ordered Zr0.5Ti0.5Se0.75S1.25 [Cm] was studied in HSE06+D3(BJ), where its atomic volume equals 20.5 Å3/atom.

Within r2SCAN meta-GGA, Ca3Hg2P4 [C2/m] is found to have an atomic volume of 22.2 Å3/atom.

CaSiSeO6 [P312] was studied in DFT (PBEsol), where its atomic volume equals 11.0 Å3/atom.

Within r2SCAN+D3(BJ), GaBNAs [P-6m2] (-1% biaxial strain in the (0001) plane) is found to have an atomic volume of 15.8 Å3/atom.

Within PET-OMAD-S (machine-learned potential), KAlSe2 [I4/mcm] is found to have an atomic volume of 25.3 Å3/atom.

When SrSiO3 (C2/c) is measured, the volume is 14.87 Å³/atom (293 K, diffraction). SrSiO3 [Pm-3m] was studied in r2SCAN+D4, where its atomic volume equals 9.7 Å3/atom.

Within r2SCAN meta-GGA, TiGaSi [Cmcm] (+0.8% uniaxial strain along [010]) is found to have an atomic volume of 15.0 Å3/atom.

SrGaB2S3O3 [P1] was studied in SevenNet-0 (machine-learned potential) (remark: doubtful: it relaxed to a cell whose proportions differ from the given one's by over 8%), where its atomic volume equals 16.0 Å3/atom.

Within r2SCAN meta-GGA, Sc2GeN [P63/mmc] is found to have an atomic volume of 15.3 Å3/atom.

Within PET-MAD-S 1.6 (machine-learned potential), NaFeS3 [R-3] (remark: doubtful: it relaxed to a cell whose proportions differ from the given one's by over 8%) is found to have an atomic volume of 18.7 Å3/atom.

Within AM05, WAlS4 [P21/c] is found to have an atomic volume of 17.8 Å3/atom.

LaHf2Ga2 [I4/mmm] was studied in DFT (PBEsol), where its atomic volume equals 22.4 Å3/atom.